{"compound": "K3AgF6", "space_group": "P21/c", "method": "r2SCAN meta-GGA", "calculated band-gap energy [eV]": 1.42}
{"compound": "CaSn3S4", "space_group": "Cm", "method": "r²SCAN+rVV10", "volume [Å3/atom]": 23.6}
{"compound": "ordered EuIn1.5Al0.5", "space_group": "P3m1", "system": "(0001) surface plane", "method": "RPBE", "remark": "on the Eu side of (0001), next to Al and Eu", "RPBE activation energy for N2 dissociation from the gas phase [eV]": 1.33, "dissociation barrier of adsorbed N2 (RPBE) [eV]": 1.64, "RPBE transition-state energy for N2 dissociation [eV]": 1.327}
{"compound": "Pd3Zn", "space_group": "Pm-3m", "system": "(221) surface plane", "method": "r2SCAN meta-GGA", "surface energy [J/m²]": 1.51}
{"compound": "NpI3", "space_group": "Cmcm", "method": "r²SCAN+rVV10", "volume [Å3/atom]": 37.8}
{"compound": "YAl3N4", "space_group": "Cm", "method": "r2SCAN meta-GGA", "formation energy per atom [eV/atom]": -1.44}
{"compound": "CoIr3", "space_group": "P4/mmm", "method": "r2SCAN meta-GGA", "maximum local moment m_max [μB]": 1.91, "magnetic polarization J [T]": 0.44, "magnitude of the spin polarisation P at the Fermi energy [%]": 26, "E(lowest non-FM order) − E(FM) [meV per magnetic atom]": 39}
{"compound": "Cu2CdO4", "space_group": "I41/a", "system": "(211) surface", "method": "r2SCAN meta-GGA", "E_vac − E_VBM [eV]": 6.16}
{"compound": "ZnIn2SnP4", "space_group": "I-4", "method": "HSE06 hybrid DFT", "volume [Å3/atom]": 24.2}
{"compound": "ZnIn2PbP4", "space_group": "I-42m", "method": "r2SCAN meta-GGA", "magnetization M [Bohr magnetons per atom]": 0.00}
{"compound": "PtAu5", "space_group": "C2/m", "system": "(11-2) surface plane", "method": "r2SCAN meta-GGA", "E_vac − E_F [eV]": 5.30}
{"compound": "chalcopyrite MgGeAs2", "system": "(110) surface plane", "method": "r2SCAN meta-GGA", "remark": "on (110), next to As and Mg", "E_a(H2* dissociation, r2SCAN) [eV]": 0.90, "activation barrier E_a for dissociative adsorption of H2(g) calculated with the r2SCAN functional [eV]": 0.784, "adsorption energy ΔE_ads of H2 dissociated into neighboring fragments, calculated with r2SCAN [eV]": 0.74, "transition-state (TS) energy for H2 splitting at the r2SCAN level [eV]": 0.78}
{"compound": "RbBaPS4", "space_group": "Pnma", "method": "r2SCAN meta-GGA", "compression modulus [GPa]": 20}
{"compound": "YMn2Si2", "space_group": "I4/mmm", "system": "(001) surface, sites: 1", "method": "RPA, on RPBE's structures", "RPA adsorption energy of H [eV]": -0.28, "RPA adsorption energy of N [eV]": -1.26, "hydrogen adsorption energy minus nitrogen adsorption energy within the random-phase approximation (RPA) [eV]": 0.98}
{"compound": "Y3Si6N11", "space_group": "P4bm", "system": "Li(i)", "method": "the study of a defect (r²SCAN, against HSE06's band edges)", "defect formation enthalpy at mid-gap E_F under the growth conditions most favourable to the defect [eV]": -0.27, "midgap interstitial formation energy E_form relative to the elemental phase [eV]": -1.14}
{"compound": "MgB2C2", "space_group": "Pnnm", "method": "r²SCAN+rVV10", "volume [Å3/atom]": 9.1}
{"compound": "Hf2GaC", "space_group": "P63/mmc", "system": "(0001) surface plane", "method": "r2SCAN meta-GGA", "surface energy [J/m²]": 2.20}
{"compound": "Sc3Te2S2", "space_group": "C2/m", "method": "r²SCAN+rVV10", "magnetization M [Bohr magnetons per atom]": 0.00}
{"compound": "Pb6SiO8", "space_group": "F-43m", "method": "r²SCAN+rVV10", "magnetization M [Bohr magnetons per atom]": 0.00}
{"compound": "Pb4Zr3TiO12", "space_group": "I4mm", "method": "HSE06 hybrid DFT", "calculated band-gap energy [eV]": 3.27}
{"compound": "HfTa2N", "space_group": "P4/nmm", "method": "GGA-PBEsol", "formation energy per atom [eV/atom]": -0.90}
{"compound": "Ca4CuGa3", "space_group": "Pmm2", "method": "r²SCANh", "density [g/cm^3]": 3.50, "energy above the lowest-energy combination of other phases [meV/atom]": 26}
{"compound": "Ta2Te3", "space_group": "C2/m", "method": "vdW-DF-cx", "volume [Å3/atom]": 25.6, "experimental value": "volume 25.83 Å³/atom (diffraction)"}
{"compound": "MoN2", "space_group": "P-6m2", "system": "O(N)", "method": "r²SCAN, against HSE06's band edges", "dopant donor ionisation energy from the conduction-band edge [eV]": 0.62, "distance of the deepest charge transition level from the closer band edge [eV]": 0.62, "acceptor ionization energy ΔE_A from the valence band edge [eV]": 0.96}